DFT results

Task: estimate the optB88-vdW result for an As substitutional on S (site 2 of 3) in Nb1 S3 Se1 W1 in P3m1 (1 in 12) (remark: doubtful).
Answer: electronic density of states near the Fermi level (within about 0.4 eV) 0.501 states/eV per atom

Q: What does DFT (PBEsol) give for Cu3 S3 Se1 Ta1 in R3m?
A: The ρ_calc is 5.576 g cm⁻³, the mean nearest-neighbour distance is 2.325 Å, the unit-cell edge length a is 7.794 Å, the length of lattice vector c is 9.284 Å, the mean bond length at the S site for 4-fold coordination is 2.318 Å and the mean bond length at the Se site for 4-fold coordination is 2.459 Å.

Q: What does r2SCAN+rVV10 give for Nb1 S8 Sn1 Ti2 in P1̄ (remark: doubtful: it includes the strain energy of another functional's geometry)?
A: The ΔH_mix relative to TiSnS₄ (C2/m) and TiNbS₄ (C2/m) is 21.68 meV atom⁻¹.

Q: What does MACE-MPA-0 (machine-learned potential) give for ordered Mg₀.₅Cd₀.₅Te in R3m?
A: The ΔEf is -0.69 eV atom⁻¹.

Task: estimate the SevenNet-l3i5+D3(BJ) (machine-learned potential) result for ordered In₀.₅Ga₀.₅S in R3m.
Answer: ΔEf -0.63 eV atom⁻¹

Q: What does DFT (PBE) give for Al1 In2 P2 Sb1 in Imm2?
A: The calculated electronic band gap is 0.18 eV.

Task: estimate the revTPSS result for the (11-20) surface of PbSnSSe in R3m (4.2 Å film).
Answer: calculated minimum direct band gap 1.584 eV

Task: estimate the HSE06 hybrid DFT result for an As substitutional on Ge (next to 1 Ge and 3 Si) in ordered Ge₀.₇₅Si₀.₂₅ in P6₃mc (under -1.6% of biaxial strain in the (0001) plane, 1 in 24).
Answer: calculated HOMO-LUMO gap 0.000 eV

Task: estimate the PET-OMAD-S+D3(BJ) (machine-learned potential) result for HfSiO4 in Cmmm.
Answer: atomic volume 10.0 Å3/atom
Experimentally, HfSiO4 (I41/amd) has a volume of 10.73 Å³/atom (diffraction).

Q: What does DFT (PBEsol) give for Au3Cu in P4/mmm?
A: The ΔEf is -0.04 eV atom⁻¹.
In the lab, Au3Cu (phase not stated) shows a formation enthalpy of -16.1 kJ/mol (298 K).

Q: What does MEAM (force field) give for hcp Co (0001) in P6₃/mmc (12.1 Å film)?
A: The specific surface energy is 2.10 J m⁻².
Measurements on Co (β (HCP), P63/mmc) find a mean surface energy of 2.1 J/m².

Task: estimate the SevenNet-l3i5 (machine-learned potential) result for a neutral As antisite on the P site (site 2 of 3) in As1 Ga6 P5 in Pmm2 (24-atom cell, from the pure elements).
Answer: formation energy 0.15 eV

Task: estimate the DFT-LDA result for a P substitutional on O in Al1 C2 Li1 O6 in R3̄ (1 in 24).
Answer: total spin moment per cell 1 μB and largest single-site spin moment (m_max) 0.358 μB

Q: What does MACE-MPA-0 (machine-learned potential) give for Ge2 Lu1 O7 Sc1 in C2?
A: The atomic volume is 13.2 Å3/atom.

Task: estimate the AM05 result for a Mg substitutional on Ag in Ag1 O2 Sc1 in P6₃/mmc (25% Mg).
Answer: calculated width of the largest electronic gap close to EF 0.431 eV and calculated HOMO-LUMO gap 0.000 eV
In the lab, undoped Ag1 O2 Sc1 (R-3m) shows an optical gap of 3.8 eV (powder, diffuse reflectance).

Q: What does r2SCAN meta-GGA give for Al4 Sr1 in I4/mmm?
A: The unit-cell edge length a is 4.451 Å and the length of lattice vector c is 11.20 Å.
As measured, it has a = 4.459 Å.

Q: What does TPSS give for an O substitutional on N (site 2 of 6) in N2 Ta1 W1 in Pmm2 (16.7% O)?
A: The electronic density of states near the Fermi level (within about 0.4 eV) is 0.453 states/eV per atom.

Q: What does WC give for a 2D form of Mg1 O3 Ti1?
A: The EA is 1.72 eV.

Q: What does MACE-MPA-0 (machine-learned potential) give for Al1 Co8 Nb3 in C2/m?
A: The G_VRH is 81.85 GPa, the Young's modulus E in the Hill approximation is 218.5 GPa, the Γ-point frequency of the computational cell's topmost phonon branch is 402.8 cm^-1, the νH is 0.335, the longitudinal acoustic velocity (polycrystalline average) is 6.175 km/s and the polycrystalline shear wave velocity is 3.078 km/s.

Task: estimate the DFT (PBEsol) result for Br6 Rb2 Sb1 (1 1 1) in Fm3̄m (6.1 Å film).
Answer: calculated electronic band gap 0.00 eV

Task: estimate the DFT-LDA result for the (101) surface of rutile GeO2 in P42/mnm (9.6 Å film).
Answer: specific surface energy 1.95 J m⁻²

Task: estimate the DFT (PBEsol) result for rocksalt CeTe.
Answer: unit-cell edge length a 6.233 Å, ρ_calc 7.345 g cm⁻³, mean nearest-neighbour distance 3.116 Å and shortest interatomic distance 3.116 Å
In experiments on CeTe (Fm-3m), a = 6.361 Å.

Q: What does MACE-MPA-0 (machine-learned potential) give for Li4 O3 S1 in P3m1?
A: The atomic volume is 10.0 Å3/atom.

Q: What does DFT (PBEsol) give for a Ge substitutional on P (next to 3 Ga and 1 In) in As1 Ga2 In1 P2 in P3m1 (1 in 8)?
A: The unit-cell edge length a is 4.005 Å, the length of lattice vector c is 9.895 Å, the mean dopant–neighbour distance over the 4 closest atoms is 2.474 Å and the change in average atomic volume is 0.899 %.